Calculated properties

formula; symmetry; system; method; result; measured
hexagonal Laves phase zirconium dialuminide(10-12) surface; -; -; r2SCAN; specific surface energy 1.93 J/m2; -
BaV2O6 (barium metavanadate); C222; element: O; r2SCAN+U; O vacancy formation energy E_vac at the surface 2.76 eV; -
Ag16Hg8CrSn7Se32; Cm; -; r2SCAN+rVV10; "ρ 6.40 g/cm³; decomposition energy (negative if stable) 34 meV per atom; E_coh 2.93 eV/atom; electronic DOS g(EF) 0.00 per eV per atom"; -
NaCu7Ga8O16; P1; -; r2SCAN; clamped-ion permittivity ε∞ computed with the r2SCAN functional 5.02; -
Cu2HgSnTe4; I-42m; -; HSE06; calculated bandgap 0.37 eV; -
SrAl2Sb2O7(0001) surface; R-3; -; band alignment in G0W0 (on r2SCAN's bands); "IP (G0W0, most stable surface) 6.62 eV; G0W0 electron affinity of the most stable surface 0.99 eV"; -
K2CeMnO4; P2/c; -; r2SCAN+U; ΔEf -2.49 eV/atom; -
thortveitite-type magnesium pyroarsenate; C2/m; -; r2SCAN+U; magnetic moment 0.00 μB/atom; -
Ba8V7O22; C2/m; -; r2SCAN+U; cell volume per atom 15.0 A^3/atom; Ba8V7O22 (R-3m): volume 14.90 Å³/atom (diffraction)
BiO2 (bismuth dioxide); C2/c; -; r2SCAN+rVV10; bulk modulus B0 93 GPa; -
Ag2CuSbSe4; I-42m; -; r2SCAN+rVV10; "ρ 5.88 g/cm³; decomposition energy (negative if stable) 58 meV per atom; E_coh 3.14 eV/atom; electronic DOS g(EF) 0.12 per eV per atom"; -
CdTi3N2; P63/mmc; -; LDA; magnetic moment 0.00 μB/atom; -
Pb2Ti3O8; C2/m; Co_Ti; the study of a defect (r2SCAN+rVV10, against HSE06's band edges, with one trapped carrier's self-interaction removed); "defect formation enthalpy at mid-gap EF under the growth conditions most favourable to the defect -0.04 eV; formation energy of the defect on its preferred site (Fermi level at midgap, most favourable chemical potentials) -0.04 eV"; -
TeSe; P1; -; G0W0 with spin-orbit coupling; calculated bandgap 0.83 eV; Se0.5Te0.5 (alloy, P3121): optical gap 0.75 eV (approximate, nominal composition, optical absorption)
Ba4Bi3; I-43d; -; r2SCAN; ΔEf -1.16 eV/atom; -
IrS4; P21/c; neutral Va_S, at the S-rich extreme; r2SCAN+rVV10; E_form 1.26 eV; -
V6IrAl(201) surface; Pm-3; -; r2SCAN; specific surface energy 2.97 J/m2; -
Sr2PbO4 (strontium orthoplumbate); Pbam; -; HSE06 with spin-orbit coupling where it matters, over all directions; conduction-band effective mass 0.40 m_e; -
Sc2CoSn6; Cmmm; -; r2SCAN; bulk modulus B0 75 GPa; -
Cu8In7RhSe8S8; C2; -; r2SCANh; "ρ 5.37 g/cm³; decomposition energy (negative if stable) 52 meV per atom"; -
Cu2MgSiSe4; I-4; -; r2SCAN+rVV10; ΔEf -0.62 eV/atom; -
HgZn2Te3(010) surface; Cc; -; HSE06, as a correction to r2SCAN+rVV10; "ionisation energy calculated with HSE06 5.47 eV; HSE06 electron affinity of the most stable surface 3.91 eV"; -
Li2CeCl6; P-31m; -; r2SCAN+rVV10; "shear modulus G 9 GPa; Young's modulus E 23 GPa"; -
BeZnSi2P4; I-4; -; r2SCAN; ΔEf -0.42 eV/atom; -
La2PtCu3; Fmmm; -; r2SCAN; "shear modulus G 14 GPa; Young's modulus E 40 GPa"; -
Ag4TeO5; C2/c; -; HSE06; calculated bandgap 1.00 eV; -
V20PtSi4C7(101) surface; Cmm2; -; r2SCAN; specific surface energy 2.66 J/m2; -
Lu2Ir3Al; P63/mmc; -; r2SCAN; average vacancy-set energy 2.17 eV; -
HfNb2C3(001) surface; Immm; -; r2SCAN; work function 3.44 eV; -
ZrGeO4 (zirconium germanate); I41/a; (001) face; the study of adsorption in HSE06+D4 (starting from r2SCAN's structures); HSE06-D4 adsorption energy of CO -0.39 eV; -
Nb2C; Pnma; dilute Ca solute; LDA; "enthalpy of solution of Ca substituting for Nb 2.84 eV; solution energy of Ca on the Nb site at saturation 2.84 eV; relaxation volume of Ca on the Nb site 5.3 Å3"; -
La6TaO12; P-1; -; PBE0; calculated bandgap 2.81 eV; -